With GGA-PBEsol, we obtain for TiCrN2 in P4/mmm, tetragonal a calculated band gap of 0.0 eV.
Calculations on Pb2TiSiO6 in P4/mmm, tetragonal with TPSSh yield a calculated band gap of 1.6 eV.
Calculations on YTeH in P-6m2, hexagonal (uniaxial strain ε = -3.6% along [0001]) with HSE06 yield a calculated band gap of 1.8 eV.
Calculations on YSc2InN4 in Pmmm, orthorhombic (biaxial ε_∥ = +0.75%, (010) plane) with sX-LDA yield a calculated band gap of 1.5 eV.
With MN15-L, we obtain for SrTaP2O8 in C2/m, monoclinic (biaxial ε_∥ = +2%, (001) plane) a calculated band gap of 0.0 eV.
With HISS, we obtain for Pd3InSn2 in Cmmm, orthorhombic a calculated band gap of 0.0 eV.
With M05-2X, we obtain for Pb6S5Te in C2/m a calculated band gap of 3.0 eV.
With TASK, we obtain for RuAl2 in Cmcm a calculated band gap of 0.0 eV. In experiments on RuAl2 (Fddd), the band gap is 0.3 eV (polycrystal, 95% dense, Arrhenius fit of resistivity above 500 K).
Calculations on TiNiCuSi2 in I-4m2 (on the lattice of ZrNiCuSi2) with HISS yield a calculated band gap of 0.0 eV.
Calculations on W3VC4 in Pmm2, orthorhombic with HSE06 yield a calculated band gap of 0.0 eV.
Calculations on CsMg4Sb3 in P4/mmm, tetragonal (P = 2 GPa) with HISS+SOC yield a calculated band gap of 1.3 eV.
Calculations on AgCuHgSnS4 in I-4 with mBJ yield a calculated band gap of 0.4 eV.
With HSE06+D3(BJ), we obtain for SbPS in P1 a calculated band gap of 1.6 eV.
Calculations on Ti2CuAl in P4/mmm, tetragonal with SOGGA11 yield a calculated band gap of 0.0 eV.
Calculations on aluminium monotelluride in Fm-3m, cubic with HSE06 yield a calculated band gap of 0.0 eV.
Calculations on WMoSe4 in Cm, monoclinic (P = 4 GPa) with optPBE-vdW yield a calculated band gap of 0.8 eV. When Mo0.5W0.5Se2 (monolayer, P63/mmc) is measured, the optical gap is 1.57 eV (monolayer, 300 K, photoluminescence).